First-principles data

Y2TiPd6 in P6/mmm was studied in DFT-PBEsol, where its formation energy equals -0.49 eV/atom.
Within RPA@r2SCAN, WRu<sub>2</sub>Zn in Fm-3m, no. 225 is found to have a formation energy of -0.14 eV/atom.
WC in F-43m was studied in rSCAN, where its formation energy equals 0.43 eV/atom. Experimentally, WC (P-6m2) has a formation enthalpy of -40.1 kJ/mol, or -0.208 eV per atom (at 298 K, by combustion calorimetry).
Within vdW-DF3-opt2, β-HgS in F-43m, no. 216 (remark: doubtful: it includes the strain energy of another functional's geometry) is found to have a formation energy of -0.21 eV/atom. When it is measured, the formation enthalpy is -53.6 kJ/mol (metacinnabar, 298.15 K).
Within DFT-PBEsol, TiFe2Sn in P4/mmm is found to have a formation energy of -0.28 eV/atom.
BaSnCl4 in P4/mmm was studied in DFT-HSE06, where its formation energy equals -1.85 eV/atom.
Within PET-OMAD-S (machine-learned potential), Y3ScIn4 in Im-3m is found to have a formation energy of -0.53 eV/atom.
Mg<sub>2</sub>CdZnS<sub>4</sub> in P3m1, no. 156 (P3m1-ordered, unlike-pair fraction 10%) was studied in DFT-PBEsol, where its formation energy equals -1.05 eV/atom.
Within BLYP, Ti<sub>2</sub>RuNiP<sub>2</sub> in I-42d, no. 122 (remark: doubtful: it includes the strain energy of another functional's geometry) is found to have a formation energy of -0.77 eV/atom.
Within r2SCAN+D3(BJ), W2VSe4Te2 in P3m1 (remark: doubtful: it includes the strain energy of another functional's geometry) is found to have a formation energy of -0.47 eV/atom.
Sr<sub>4</sub>GeTeSe<sub>4</sub> in I4/m, no. 87 was studied in DFT-r2SCAN, where its formation energy equals -1.81 eV/atom.
Mg5BeNiO8 in Immm was studied in r2SCAN+rVV10, where its formation energy equals -2.53 eV/atom.
Ag<sub>12</sub>NiIn<sub>3</sub> in P4/mmm, no. 123 was studied in DFT-r2SCAN, where its formation energy equals 0.02 eV/atom.
W<sub>3</sub>ReMn<sub>8</sub> in P3m1, no. 156 was studied in DFT-PBEsol, where its formation energy equals -0.17 eV/atom.
Within SevenNet-l3i5 (machine-learned potential), GdScCu<sub>4</sub> in Pmna, no. 53 is found to have a formation energy of -0.24 eV/atom.
BaSrCl4 in P4/mmm was studied in DFT-PBEsol, where its formation energy equals -2.60 eV/atom.
SrNiH<sub>6</sub> in R-3m, no. 166 was studied in RPA@r2SCAN, where its formation energy equals -0.22 eV/atom.
Within DFT-HSE06, SnIr<sub>3</sub>O<sub>8</sub> in Immm, no. 71 is found to have a formation energy of -0.93 eV/atom.
CuI2 in C2/m was studied in DFT-r2SCAN (remark: doubtful: it includes the strain energy of another functional's geometry), where its formation energy equals -0.31 eV/atom.
Within SevenNet-0 (machine-learned potential), V<sub>4</sub>Pt<sub>3</sub>Co in P4/mmm, no. 123 is found to have a formation energy of -0.35 eV/atom.
InTe<sub>2</sub> in Pa-3, no. 205 was studied in MS-B86bl (remark: doubtful: it includes the strain energy of another functional's geometry), where its formation energy equals -0.10 eV/atom.
Within DFT-r2SCAN, Cd<sub>5</sub>Mg<sub>3</sub>Se<sub>6</sub>Te<sub>2</sub> in R3m, no. 160 is found to have a formation energy of -0.95 eV/atom.
Within MS1, Ba2GaO3Br in P4/nmm is found to have a formation energy of -2.44 eV/atom.
TiFeSn in P63/mmc was studied in DFT-r2SCAN (remark: doubtful: it includes the strain energy of another functional's geometry), where its formation energy equals 0.02 eV/atom.